First-principles data

formula; symmetry; case; lab value; method; remark; result
GeZrO4; P-4m2; -; -; GGA-PBEsol; doubtful; hole mass (harmonic mean over directions) 1.517 m_e
α-GeSe; -; -; volume = 22.91 Å³/atom (diffraction); LDA; doubtful: it relaxed to a cell whose proportions differ from the given one's by over 8%; volume 21.4 Å³ per atom
trigonal CSi3; P3m1; -0.5% uniaxial strain along [0001]; -; TPSS; -; "density of states within about 0.2 eV of the Fermi level 0.216 states/eV per atom; mean Fermi velocity 5.027 10⁵ m/s; energy relative to the unstrained cell 0.316 meV/atom; uniaxial stress, positive in tension -1.435 GPa"
ordered H2Mg0.5Cd0.5O2; -; two-dimensional crystal; -; LDA; -; ionization energy 4.36 eV
YCoGa5; P4/mmm; -; -; PET-MAD-S 1.6 (machine-learned potential); -; lowest optical phonon at the zone centre (negative if imaginary) 83.80 cm⁻¹
orthorhombic ordered Cd0.5Zn0.5F2; Cmmm; -; -; GGA-PBEsol; -; longest distance from F to its first shell of neighbours 2.228 Å
tetragonal ordered Sn0.1Si0.4Ge0.5; I-4m2; -; -; GGA-PBE; doubtful: the gap is so narrow that the bands may be inverted; electron effective mass 0.22 electron masses
tetragonal Zn2VLa; P4/mmm; -; -; GGA-PBE; not the ground state; magnetic moment 0.51 μB per atom
rhombohedral GaMnBa3O6; R-3c; -; -; PBE+U; -; magnetic moment 0.36 μB per atom
rhombohedral ordered CdS0.5Se0.5; R-3m; at 0.5 GPa; -; PET-OMAD-S (machine-learned potential); -; volume 20.9 Å³ per atom
SiO2; Fddd; -; SiO2 (P42/mnm): optical gap = 8.75 eV (single crystal, 290 K, optical absorption threshold); PBE0@PBE; -; calculated smallest direct gap 8.308 eV
AlBP2; R3m; -; -; optB88-vdW; -; "elastic constant C33 264.5 GPa; elastic constant C44 61.86 GPa; Poisson's ratio (Hill average) 0.215; Vickers hardness (empirical estimate) 10.69 GPa; longitudinal speed of sound in a polycrystal 8.834 km/s; transverse speed of sound in a polycrystal 5.322 km/s"
orthorhombic Zr2SrPbO6; Pmm2; -; -; GGA-PBE; -; elastic Debye temperature 384.3 K
mullite-type Al4Bi2O9; -; -; a = 7.725, b = 8.116, c = 5.698 Å (300 K, diffraction, on the paper's own axes), density = 6.12 g/cm³; GGA-PBEsol; -; "lattice constant a 7.692 Å; lattice constant b 8.151 Å; lattice constant c 5.709 Å; density 6.215 g/cm³; mean distance to the nearest neighbour 1.858 Å; shortest distance from Al to its first shell of neighbours 1.746 Å"
tetragonal ordered Sn0.5Ge0.25Si0.25; P-4m2; at 1.5 GPa; -; PET-MAD-S 1.6 (machine-learned potential); -; lowest optical phonon at the zone centre (negative if imaginary) 50.66 cm⁻¹
SnS2; -; two-dimensional crystal; -; GGA-PBEsol; -; electron effective mass 0.37 electron masses
SrV2Sb2O7; R32; -; -; PBE+U; -; "lattice constant a 5.612 Å; lattice constant c 24.34 Å"
CsCl-type AlPd; -; +1% biaxial strain in the (110) plane; -; MEAM (force field); -; "energy relative to the unstrained cell 1.777 meV/atom; mean in-plane stress, positive in tension 2.104 GPa"
MgZnTe2; P3m1; -0.8% biaxial strain in the (0001) plane; -; GGA-PBEsol; doubtful; mean electronic relative permittivity 7.214
cubic ordered Mg0.75Cd0.25O; Pm-3m; +1% biaxial strain in the (001) plane; -; PET-OMAD-S (machine-learned potential); -; volume 10.7 Å³ per atom
rhombohedral Li8GeO6; R-3; -; -; SevenNet-l3i5+D3(BJ) (machine-learned potential); -; formation energy -2.00 eV per atom
γ-Si3N4; -; +0.8% biaxial strain in the (110) plane; Si3N4 (amorphous): electron mass = 0.5 m_e (film, approximate value); r2SCAN+D3(BJ); -; electron effective mass 0.38 electron masses
orthorhombic AlCuTi2; Cmmm; at 4 GPa; -; GGA-PBE; -; calculated band gap 0.00 eV
Ti3C2 MXene; P63/mmc; -; -; GGA-PBE; doubtful; density of states within about 0.2 eV of the Fermi level 0.284 states/eV per atom